Simulation summary

Within hybrid DFT (HSE06), YZr5Zn6 [Immm] is found to have a density of states within about 0.4 eV of the Fermi energy of 0.474 states/eV per atom.
Within DFT (r2SCAN), a neutral Ni antisite on the Sb site in Ni6Sb [P4/mmm] (supercell size: 28 atoms) is found to have a density of states within about 0.4 eV of the Fermi energy of 1.031 states/eV per atom, a spin polarization ratio near the Fermi energy of -62.50 %, a net magnetic moment of the simulation cell (spin only) of 14.69 μB and a highest spin moment of any atom of 0.914 μB.
Within rMS-RPBEl, NaBa3Ru2O9 [P-3m1] is found to have a density of states within about 0.4 eV of the Fermi energy of 0.629 states/eV per atom.
CuMn2Sn2 [Pmma] was studied in DFT (PBEsol), where its density of states within about 0.4 eV of the Fermi energy equals 0.614 states/eV per atom, its spin polarization ratio near the Fermi energy equals -5.09 %, its G_VRH equals 50.91 GPa, its isotropic Young's modulus in the Voigt–Reuss–Hill (VRH) scheme equals 133.1 GPa, its highest spin moment of any atom equals 2.452 μB and its Hill-averaged Poisson ratio equals 0.307.
The neutral Pd vacancy (site 1 of 3) in Y2Pd4ZnSi3 [P-4m2] (supercell size: 30 atoms) was studied in DFT (r2SCAN), where its density of states within about 0.4 eV of the Fermi energy equals 0.476 states/eV per atom.
A neutral Ag antisite on the Zn site (site 3 of 3) in Sr2AgZn4Ga3 [P-4m2] (supercell size: 30 atoms) was studied in DFT (r2SCAN), where its density of states within about 0.4 eV of the Fermi energy equals 0.380 states/eV per atom.
A neutral Pd vacancy (next to 3 Au, 4 Pd and 5 Pt) in Pt3Pd4Au [C2/m] (32-atom cell) was studied in hybrid DFT (HSE06), where its density of states within about 0.4 eV of the Fermi energy equals 1.020 states/eV per atom.
Se replacing S (site 4 of 4) in Nb6InS8 [P3] (12.5% Se-doped) was studied in r2SCAN-L, where its density of states within about 0.4 eV of the Fermi energy equals 0.322 states/eV per atom.
Within MVS, Sb3Te4 [Cmmm] is found to have a density of states within about 0.4 eV of the Fermi energy of 0.352 states/eV per atom.
Within DFT (PBEsol), Pt replacing In (4-fold site) in In3S4 [I41/amd] (on 1 of 12 sublattice sites) is found to have a density of states within about 0.4 eV of the Fermi energy of 0.170 states/eV per atom.
Within HISS, hexagonal Fe3Ge (remark: doubtful: the cells may be in different spin or electronic states, so their differences needn't come from the stated change) is found to have a density of states within about 0.4 eV of the Fermi energy of 0.266 states/eV per atom, a spin polarization ratio near the Fermi energy of -19.81 % and a highest spin moment of any atom of 3.103 μB. Experimentally, it has an ordered moment of 2 μB (hexagonal kagome, Mn3Sn type, for Fe).
MgZr2 [C2/m] was studied in r2SCAN+SOC, where its density of states within about 0.4 eV of the Fermi energy equals 0.748 states/eV per atom.
Within DFT (PBEsol), a neutral Cu-on-Ca antisite in Ca2Cu2PAs [P-6m2] (24-atom cell) is found to have a density of states within about 0.4 eV of the Fermi energy of 0.135 states/eV per atom.
Within hybrid DFT (HSE06), Y8GaTe4S3 [R-3m] is found to have a density of states within about 0.4 eV of the Fermi energy of 0.307 states/eV per atom.
Within DFT (PBEsol), Li substituting for Ni in B20 NiSi [P213] (1 in 16) is found to have a density of states within about 0.4 eV of the Fermi energy of 0.378 states/eV per atom.
Within r2SCAN-L, a neutral native Se interstitial in NaTi5Se8 [C2/m] (supercell size: 28 atoms) is found to have a density of states within about 0.4 eV of the Fermi energy of 0.682 states/eV per atom.
NbIr [Pnma] was studied in DFT (r2SCAN), where its density of states within about 0.4 eV of the Fermi energy equals 0.627 states/eV per atom.
Within DFT (PBEsol), a neutral Rh vacancy in EuRhAl4Si2 [P4/mmm] (32-atom cell) is found to have a density of states within about 0.4 eV of the Fermi energy of 0.556 states/eV per atom, a spin polarization ratio near the Fermi energy of 41.99 %, a net magnetic moment of the simulation cell (spin only) of 27.61 μB and a highest spin moment of any atom of 6.744 μB.
Within hybrid DFT (HSE06), Sn substituting for Ti (site 1 of 2) in Ti4ZnInO2 [P-6m2] (1 in 16) is found to have a density of states within about 0.4 eV of the Fermi energy of 0.424 states/eV per atom.
Within DFT (r2SCAN), a neutral Zr antisite on the Hf site in Hf2ZrPd9 [P4/mmm] (supercell size: 24 atoms) (remark: doubtful: the average over energy may be far from the value at the Fermi level itself, and can even change the other way) is found to have a density of states within about 0.4 eV of the Fermi energy of 0.608 states/eV per atom.
Zr replacing Y (6-fold site) in YCo3Ga2 [P6/mmm] (on 1 of 6 sublattice sites) was studied in HSE12, where its density of states within about 0.4 eV of the Fermi energy equals 0.262 states/eV per atom, its spin polarization ratio near the Fermi energy equals 3.53 %, its net magnetic moment of the simulation cell (spin only) equals 27.37 μB and its highest spin moment of any atom equals 2.191 μB.
Within optB88-vdW, Pt5Al3 [Pbam] is found to have a density of states within about 0.4 eV of the Fermi energy of 0.290 states/eV per atom.
Within rev-vdW-DF2, NiO [P42/mmc] is found to have a density of states within about 0.4 eV of the Fermi energy of 0.470 states/eV per atom.
A neutral native vanadium interstitial in Ta4V2C3 [P3m1] (supercell size: 36 atoms) was studied in DFT (PBEsol), where its density of states within about 0.4 eV of the Fermi energy equals 0.465 states/eV per atom.